Relaxed structures from a DFT study of I on S's site in CdS (P63mc)

They can include metastable forms and reference structures, such as a clean host or a free molecule. Learned potentials proposed many of the starting structures, and made any amorphous part.

A periodic cell (Cd24IS23, charge +1), relaxed in r2SCAN+rVV10:
48
Lattice="8.2872 0 -6.7361 -4.1436 7.1769 -6.7361 4.1436 7.1769 6.7361" pbc="T T T"
Cd 4.164 4.788 -10.073
Cd 1.765 8.202 -9.983
S 4.135 4.781 -7.554
S 2.04 8.348 -7.519
S 6.228 8.353 -7.517
Cd 4.131 9.56 -6.785
Cd 2.055 5.941 -6.719
Cd 6.197 5.95 -6.715
Cd 6.224 13.148 -6.718
S 4.155 9.574 -4.253
S 4.112 2.423 -4.237
I 8.302 2.394 -4.23
S -2.058 5.939 -4.234
S 2.1 5.992 -4.196
S 6.181 6.025 -4.192
S 0.067 9.594 -4.194
S 8.282 9.59 -4.192
S 6.216 13.106 -4.194
Cd 0.038 4.789 -3.422
Cd 2.134 8.377 -3.369
Cd 6.204 8.422 -3.367
Cd 4.131 11.924 -3.371
Cd 4.147 4.788 -3.338
Cd 0.014 11.974 -3.337
Cd 8.301 5.148 -3.247
Cd -1.734 8.187 -3.237
S 2.105 1.163 -0.882
S -0.014 4.825 -0.88
S 10.301 8.334 -0.883
S 4.135 4.769 -0.82
S 8.272 4.8 -0.785
S 2.062 8.372 -0.84
S 6.192 8.363 -0.838
S 4.138 11.944 -0.84
S -0.016 11.95 -0.819
Cd -0.016 2.38 -0.443
Cd 4.117 2.396 0.018
Cd 2.07 5.98 -0.035
Cd 6.181 5.987 0.017
Cd 0.013 9.569 0.023
Cd 4.128 9.559 -0.004
Cd 8.258 9.562 -0.037
Cd 2.066 13.133 -0.034
S 2.123 6.007 2.501
S 6.222 5.967 2.539
S 4.151 9.571 2.535
Cd 2.066 8.393 3.313
Cd 6.218 8.356 3.312

A periodic cell (Cd24IS23, charge -1), relaxed in r2SCAN+rVV10:
48
Lattice="8.2872 0 -6.7361 -4.1436 7.1769 -6.7361 4.1436 7.1769 6.7361" pbc="T T T"
Cd 1.731 8.134 -9.996
S 4.161 4.823 -7.635
S 2.003 8.365 -7.519
S 6.24 8.392 -7.454
Cd 4.111 9.657 -6.903
Cd 4.227 2.436 -6.767
Cd 2.055 5.918 -6.788
Cd -2.028 6.033 -6.739
Cd 6.063 6.044 -6.531
S 8.294 5.002 -6.245
S 1.889 5.878 -4.286
S 4.11 9.54 -4.344
S 6.208 13.064 -4.32
I 8.329 2.089 -4.198
S 4.072 2.39 -4.223
S -1.958 5.822 -4.23
S 8.338 9.547 -4.197
S -0.004 9.557 -4.21
S 5.878 6.022 -3.976
Cd 8.249 5.045 -3.623
Cd 2.074 8.263 -3.56
Cd 4.119 11.91 -3.509
Cd 6.203 8.437 -3.45
Cd 8.315 11.975 -3.445
Cd 0.141 11.916 -3.298
Cd -0.003 4.447 -3.237
Cd 3.852 4.727 -3.25
Cd -1.717 8.05 -3.165
Cd 0.094 2.977 -1.016
S 8.308 4.839 -1.015
S 2.058 8.32 -1.018
S 4.126 11.989 -0.992
S 2.01 1.189 -0.917
S 6.334 8.401 -0.927
S 0.065 11.928 -0.774
S 4.067 4.785 -0.736
S 10.486 8.49 -0.728
Cd 4.161 9.547 -0.344
Cd 6.223 5.991 -0.158
Cd 10.392 6.042 -0.163
Cd 4.022 2.369 -0.013
Cd 0.109 9.537 0.021
Cd 2.201 6.158 0.27
S 4.139 9.382 2.133
S 6.246 5.946 2.397
S 2.292 6.105 2.821
Cd 6.118 8.331 3.267
Cd 2.184 8.532 3.477

A periodic cell (Cd24IS23, charge +1), relaxed in r2SCAN+rVV10 with forces of up to 0.18 eV/Å left:
48
Lattice="8.2872 0 -6.7361 -4.1436 7.1769 -6.7361 4.1436 7.1769 6.7361" pbc="T T T"
Cd 4.184 4.795 -10.091
Cd 1.795 8.221 -10.014
S 4.114 4.784 -7.573
S 2.011 8.353 -7.543
S 6.208 8.368 -7.518
Cd 4.093 9.556 -6.793
Cd 2.033 5.947 -6.741
Cd 6.166 5.964 -6.723
Cd 6.2 13.12 -6.734
S 4.132 2.432 -4.258
S -2.041 5.934 -4.263
S 4.176 9.594 -4.268
I 8.334 2.395 -4.198
S 2.101 5.997 -4.217
S 6.181 6.023 -4.202
S 0.101 9.593 -4.219
S 8.292 9.596 -4.209
S 6.24 13.121 -4.213
Cd 0.049 4.769 -3.446
Cd 2.17 8.383 -3.389
Cd 6.218 8.425 -3.387
Cd 4.151 11.949 -3.389
Cd 0.032 11.977 -3.366
Cd 4.144 4.793 -3.349
Cd 8.31 5.176 -3.252
Cd -1.645 8.147 -3.213
S 2.048 1.19 -0.901
S -0.052 4.835 -0.907
S 10.233 8.307 -0.915
S 2.039 8.358 -0.861
S 6.146 8.36 -0.861
S 4.113 11.958 -0.861
S 4.12 4.76 -0.833
S 8.241 4.789 -0.801
S -0.028 11.955 -0.847
Cd -0.116 2.386 -0.445
Cd 2.048 5.962 -0.063
Cd 8.203 9.563 -0.056
Cd 2.046 13.165 -0.07
Cd 4.075 2.38 -0.004
Cd 6.156 5.99 0.007
Cd 0.008 9.579 0.007
Cd 4.091 9.57 -0.029
S 2.134 6.002 2.472
S 6.238 5.983 2.527
S 4.163 9.562 2.505
Cd 2.079 8.391 3.275
Cd 6.237 8.37 3.309

A periodic cell (Cd48IS47, charge +1), relaxed in r2SCAN+rVV10:
96
Lattice="0 0 13.4722 12.4308 7.1769 0 0 14.3539 0" pbc="T T T"
I 0.006 2.393 2.508
S 2.129 6.021 2.501
S 6.233 5.981 2.527
S 0.018 9.575 2.526
S 4.167 9.568 2.482
S 8.257 9.591 2.494
S 2.099 13.108 2.501
S 6.235 13.163 2.527
S 10.336 13.194 2.505
S 4.217 16.767 2.511
S 8.31 16.751 2.484
S 10.361 20.284 2.507
Cd 2.109 8.417 3.349
Cd 6.202 8.367 3.346
Cd 4.189 11.93 3.348
Cd 10.366 15.591 3.347
Cd 4.169 4.796 3.377
Cd 0.017 11.958 3.373
Cd 8.297 11.969 3.369
Cd 6.285 15.551 3.352
Cd 8.279 19.107 3.351
Cd 0.017 5.169 3.498
Cd 10.041 8.186 3.49
Cd 2.417 15.364 3.506
S 4.141 4.783 5.898
S 2.071 8.378 5.88
S 6.218 8.366 5.877
S 4.152 11.955 5.881
S 8.297 11.955 5.889
S 6.223 15.547 5.883
S 10.354 15.558 5.877
S 8.281 19.133 5.878
S 12.426 19.144 5.894
S 0.001 4.804 5.96
S 10.347 8.363 5.953
S 2.094 15.537 5.969
Cd 0.004 2.391 6.733
Cd 6.217 5.979 6.714
Cd 4.149 9.562 6.715
Cd 8.258 9.579 6.741
Cd 6.219 13.155 6.715
Cd 10.332 13.184 6.738
Cd 8.285 16.747 6.727
Cd 12.423 16.745 6.715
Cd 4.186 16.759 6.75
Cd 10.345 20.298 6.737
Cd 2.103 6.008 6.751
Cd 2.079 13.115 6.75
S 6.228 5.981 9.243
S 0.011 9.565 9.246
S 4.154 9.568 9.248
S 6.221 13.163 9.246
S 0 2.392 9.273
S 4.178 2.411 9.269
S 2.103 5.99 9.27
S 8.271 9.584 9.265
S 2.081 13.13 9.273
S 10.337 13.177 9.265
S 8.295 16.749 9.254
S 10.368 20.304 9.263
Cd 10.328 8.347 10.02
Cd 12.429 12.001 10.012
Cd 2.109 15.537 10.005
Cd 4.171 4.797 10.102
Cd 2.085 8.386 10.084
Cd 6.21 8.363 10.08
Cd 0.008 11.942 10.102
Cd 4.171 11.95 10.087
Cd 8.277 11.971 10.103
Cd 6.239 15.546 10.091
Cd 10.371 15.57 10.09
Cd 8.283 19.134 10.087
S 4.152 4.791 12.636
S 8.274 4.791 12.618
S 10.31 8.343 12.571
S 2.06 8.387 12.616
S 6.212 8.365 12.612
S 4.158 11.96 12.618
S 8.288 11.964 12.635
S 12.429 12.021 12.565
S 2.128 15.523 12.561
S 6.225 15.536 12.623
S 10.364 15.563 12.622
S 12.427 19.138 12.636
Cd 0.003 2.391 12.985
Cd 2.083 5.997 13.427
Cd 4.139 9.567 13.416
Cd 8.269 9.571 13.423
Cd 2.078 13.142 13.426
Cd 10.35 13.175 13.435
Cd 4.167 16.752 13.439
Cd 8.283 16.751 13.424
Cd 10.348 20.32 13.438
Cd 6.219 5.989 13.468
Cd 6.217 13.153 13.469
Cd 12.427 16.748 13.468

A periodic cell (Cd24IS23, charge +1), relaxed in HSE06:
48
Lattice="8.2872 0 -6.7361 -4.1436 7.1769 -6.7361 4.1436 7.1769 6.7361" pbc="T T T"
Cd 4.164 4.788 -10.073
Cd 1.765 8.202 -9.983
S 4.135 4.781 -7.554
S 2.04 8.348 -7.519
S 6.228 8.353 -7.517
Cd 4.131 9.56 -6.785
Cd 2.055 5.941 -6.719
Cd 6.197 5.95 -6.715
Cd 6.224 13.148 -6.718
S 4.155 9.574 -4.253
S 4.112 2.423 -4.237
I 8.302 2.394 -4.23
S -2.058 5.939 -4.234
S 2.1 5.992 -4.196
S 6.181 6.025 -4.192
S 0.067 9.594 -4.194
S 8.282 9.59 -4.192
S 6.216 13.106 -4.194
Cd 0.038 4.789 -3.422
Cd 2.134 8.377 -3.369
Cd 6.204 8.422 -3.367
Cd 4.131 11.924 -3.371
Cd 4.147 4.788 -3.338
Cd 0.014 11.974 -3.337
Cd 8.301 5.148 -3.247
Cd -1.734 8.187 -3.237
S 2.105 1.163 -0.882
S -0.014 4.825 -0.88
S 10.301 8.334 -0.883
S 4.135 4.769 -0.82
S 8.272 4.8 -0.785
S 2.062 8.372 -0.84
S 6.192 8.363 -0.838
S 4.138 11.944 -0.84
S -0.016 11.95 -0.819
Cd -0.016 2.38 -0.443
Cd 4.117 2.396 0.018
Cd 2.07 5.98 -0.035
Cd 6.181 5.987 0.017
Cd 0.013 9.569 0.023
Cd 4.128 9.559 -0.004
Cd 8.258 9.562 -0.037
Cd 2.066 13.133 -0.034
S 2.123 6.007 2.501
S 6.222 5.967 2.539
S 4.151 9.571 2.535
Cd 2.066 8.393 3.313
Cd 6.218 8.356 3.312

A periodic cell (Cd24IS23, net moment 1 μB), relaxed in HSE06:
48
Lattice="8.2872 0 -6.7361 -4.1436 7.1769 -6.7361 4.1436 7.1769 6.7361" pbc="T T T"
Cd 4.167 4.779 -10.073
Cd 1.75 8.189 -9.983
S 4.127 4.772 -7.556
S 2.028 8.332 -7.519
S 6.22 8.345 -7.516
Cd 4.119 9.542 -6.786
Cd 2.048 5.931 -6.713
Cd 6.188 5.943 -6.715
Cd -0.032 9.56 -6.711
Cd 8.292 9.565 -6.716
Cd 6.209 13.137 -6.719
S 4.15 9.562 -4.255
S 4.107 2.418 -4.24
I 8.291 2.387 -4.223
S -2.063 5.939 -4.237
S 2.097 5.984 -4.191
S 6.182 6.015 -4.194
S 0.066 9.598 -4.19
S 8.278 9.58 -4.195
S 6.219 13.095 -4.198
Cd 0.029 4.791 -3.415
Cd 2.128 8.371 -3.367
Cd 6.2 8.415 -3.369
Cd 4.136 11.912 -3.373
Cd 4.149 4.781 -3.338
Cd 0.025 11.983 -3.334
Cd 8.31 5.157 -3.244
Cd -1.737 8.187 -3.238
S 2.096 1.156 -0.877
S -0.021 4.818 -0.876
S 10.287 8.322 -0.882
S 4.132 4.756 -0.821
S 8.263 4.784 -0.787
S 2.053 8.365 -0.84
S 6.181 8.35 -0.84
S -0.024 11.947 -0.817
S 4.134 11.932 -0.843
Cd -0.027 2.37 -0.439
Cd 2.07 5.973 -0.045
Cd 6.175 5.977 0.019
Cd 4.121 9.548 -0.003
Cd 8.245 9.553 -0.039
Cd 2.064 13.123 -0.037
S 2.131 6.003 2.493
S 6.231 5.969 2.54
S 4.145 9.572 2.535
Cd 2.064 8.387 3.315
Cd 6.21 8.36 3.317

A periodic cell (Cd24IS23, charge -1), relaxed in HSE06:
48
Lattice="8.2872 0 -6.7361 -4.1436 7.1769 -6.7361 4.1436 7.1769 6.7361" pbc="T T T"
Cd 1.752 8.155 -10.009
S 4.153 4.821 -7.623
S 2.002 8.359 -7.53
S 6.244 8.378 -7.465
Cd 4.115 9.645 -6.913
Cd 4.208 2.431 -6.759
Cd 2.046 5.915 -6.784
Cd -2.037 6.023 -6.748
Cd 6.074 6.032 -6.531
S 8.289 4.985 -6.229
S 4.118 9.548 -4.351
S 1.914 5.89 -4.281
S 6.21 13.072 -4.308
I 8.326 2.12 -4.177
S 4.075 2.394 -4.213
S -1.956 5.839 -4.231
S 0.012 9.549 -4.2
S 8.332 9.554 -4.199
S 5.906 6.028 -3.987
Cd 8.255 5.041 -3.62
Cd 2.094 8.269 -3.546
Cd 4.123 11.912 -3.509
Cd 6.206 8.438 -3.447
Cd 8.322 11.977 -3.438
Cd 0.005 4.452 -3.254
Cd 3.884 4.737 -3.251
Cd 0.128 11.922 -3.313
Cd -1.734 8.072 -3.177
Cd 0.08 2.959 -1.008
S 8.302 4.833 -1.013
S 2.057 8.325 -1.004
S 4.127 11.974 -0.988
S 2.02 1.188 -0.922
S 6.317 8.4 -0.927
S 0.055 11.926 -0.789
S 4.071 4.787 -0.74
S 10.458 8.476 -0.747
Cd 4.157 9.542 -0.322
Cd 6.222 5.99 -0.153
Cd 10.386 6.034 -0.156
Cd 4.026 2.369 -0.004
Cd 0.1 9.538 0.019
Cd 2.185 6.147 0.261
S 4.142 9.376 2.138
S 6.246 5.948 2.403
S 2.276 6.107 2.805
Cd 6.117 8.336 3.262
Cd 2.182 8.528 3.467

A periodic cell (Cd24IS23, charge +1), relaxed in DD-RSH-CAM:
48
Lattice="8.2872 0 -6.7361 -4.1436 7.1769 -6.7361 4.1436 7.1769 6.7361" pbc="T T T"
Cd 4.164 4.788 -10.073
Cd 1.765 8.202 -9.983
S 4.135 4.781 -7.554
S 2.04 8.348 -7.519
S 6.228 8.353 -7.517
Cd 4.131 9.56 -6.785
Cd 2.055 5.941 -6.719
Cd 6.197 5.95 -6.715
Cd 6.224 13.148 -6.718
S 4.155 9.574 -4.253
S 4.112 2.423 -4.237
I 8.302 2.394 -4.23
S -2.058 5.939 -4.234
S 2.1 5.992 -4.196
S 6.181 6.025 -4.192
S 0.067 9.594 -4.194
S 8.282 9.59 -4.192
S 6.216 13.106 -4.194
Cd 0.038 4.789 -3.422
Cd 2.134 8.377 -3.369
Cd 6.204 8.422 -3.367
Cd 4.131 11.924 -3.371
Cd 4.147 4.788 -3.338
Cd 0.014 11.974 -3.337
Cd 8.301 5.148 -3.247
Cd -1.734 8.187 -3.237
S 2.105 1.163 -0.882
S -0.014 4.825 -0.88
S 10.301 8.334 -0.883
S 4.135 4.769 -0.82
S 8.272 4.8 -0.785
S 2.062 8.372 -0.84
S 6.192 8.363 -0.838
S 4.138 11.944 -0.84
S -0.016 11.95 -0.819
Cd -0.016 2.38 -0.443
Cd 4.117 2.396 0.018
Cd 2.07 5.98 -0.035
Cd 6.181 5.987 0.017
Cd 0.013 9.569 0.023
Cd 4.128 9.559 -0.004
Cd 8.258 9.562 -0.037
Cd 2.066 13.133 -0.034
S 2.123 6.007 2.501
S 6.222 5.967 2.539
S 4.151 9.571 2.535
Cd 2.066 8.393 3.313
Cd 6.218 8.356 3.312

A periodic cell (Cd24IS23, charge -1), relaxed in DD-RSH-CAM with forces of up to 0.12 eV/Å left:
48
Lattice="8.2872 0 -6.7361 -4.1436 7.1769 -6.7361 4.1436 7.1769 6.7361" pbc="T T T"
Cd 1.755 8.156 -10.011
S 4.154 4.822 -7.625
S 2.002 8.359 -7.528
S 6.243 8.378 -7.461
Cd 4.115 9.645 -6.916
Cd 4.209 2.433 -6.759
Cd 2.046 5.914 -6.787
Cd -2.038 6.02 -6.748
Cd 6.072 6.032 -6.526
S 8.291 4.988 -6.227
S 4.119 9.549 -4.353
S 1.912 5.892 -4.285
S 6.21 13.072 -4.312
I 8.328 2.122 -4.185
S 4.075 2.394 -4.213
S -1.957 5.84 -4.232
S 0.011 9.55 -4.2
S 8.333 9.552 -4.198
S 5.905 6.026 -3.98
Cd 8.254 5.038 -3.621
Cd 2.095 8.271 -3.551
Cd 4.124 11.913 -3.512
Cd 6.206 8.438 -3.448
Cd 8.322 11.976 -3.441
Cd 0.005 4.453 -3.26
Cd 0.129 11.923 -3.313
Cd 3.88 4.736 -3.249
Cd -1.736 8.074 -3.176
Cd 0.082 2.952 -0.99
S 8.301 4.833 -1.018
S 2.055 8.322 -1.009
S 4.126 11.976 -0.992
S 2.021 1.184 -0.92
S 6.318 8.401 -0.929
S 0.055 11.923 -0.787
S 4.07 4.787 -0.737
S 10.46 8.475 -0.738
Cd 4.155 9.542 -0.329
Cd 6.223 5.991 -0.156
Cd 10.385 6.031 -0.159
Cd 4.026 2.368 -0.003
Cd 0.1 9.537 0.019
Cd 2.187 6.15 0.269
S 4.138 9.377 2.132
S 6.247 5.95 2.4
S 2.274 6.107 2.815
Cd 6.115 8.338 3.261
Cd 2.183 8.53 3.473

A periodic cell (Cd24IS23, net moment 1 μB), relaxed in DD-RSH-CAM:
48
Lattice="8.2872 0 -6.7361 -4.1436 7.1769 -6.7361 4.1436 7.1769 6.7361" pbc="T T T"
Cd 4.167 4.779 -10.073
Cd 1.75 8.189 -9.983
S 4.127 4.772 -7.556
S 2.028 8.332 -7.519
S 6.22 8.345 -7.516
Cd 4.119 9.542 -6.786
Cd 2.048 5.931 -6.713
Cd 6.188 5.943 -6.715
Cd -0.032 9.56 -6.711
Cd 8.292 9.565 -6.716
Cd 6.209 13.137 -6.719
S 4.15 9.562 -4.255
S 4.107 2.418 -4.24
I 8.291 2.387 -4.223
S -2.063 5.939 -4.237
S 2.097 5.984 -4.191
S 6.182 6.015 -4.194
S 0.066 9.598 -4.19
S 8.278 9.58 -4.195
S 6.219 13.095 -4.198
Cd 0.029 4.791 -3.415
Cd 2.128 8.371 -3.367
Cd 6.2 8.415 -3.369
Cd 4.136 11.912 -3.373
Cd 4.149 4.781 -3.338
Cd 0.025 11.983 -3.334
Cd 8.31 5.157 -3.244
Cd -1.737 8.187 -3.238
S 2.096 1.156 -0.877
S -0.021 4.818 -0.876
S 10.287 8.322 -0.882
S 4.132 4.756 -0.821
S 8.263 4.784 -0.787
S 2.053 8.365 -0.84
S 6.181 8.35 -0.84
S -0.024 11.947 -0.817
S 4.134 11.932 -0.843
Cd -0.027 2.37 -0.439
Cd 2.07 5.973 -0.045
Cd 6.175 5.977 0.019
Cd 4.121 9.548 -0.003
Cd 8.245 9.553 -0.039
Cd 2.064 13.123 -0.037
S 2.131 6.003 2.493
S 6.231 5.969 2.54
S 4.145 9.572 2.535
Cd 2.064 8.387 3.315
Cd 6.21 8.36 3.317
